DFT results

When ordered MgScAl0.5Ga0.5O4 (Pm) is calculated with DFT (PBE), the calculated electronic band gap is 3.76 eV.
In the lab, WO3 (hexagonal, P6/mmm) shows a band gap of 2.74 eV (nanostructure, UV-vis diffuse reflectance). When h-tungsten trioxide (P6/mmm) is calculated with PBE0@PBE, the calculated electronic band gap is 2.83 eV.
We ran DFT (PBE) on ordered Ta0.75Nb0.25Ru (I4/mmm) (8 GPa) and found that its calculated electronic band gap is 0.00 eV.
We ran HSE06 hybrid DFT on Zn2InAl3O8 (R-3m) and found that its calculated electronic band gap is 4.55 eV.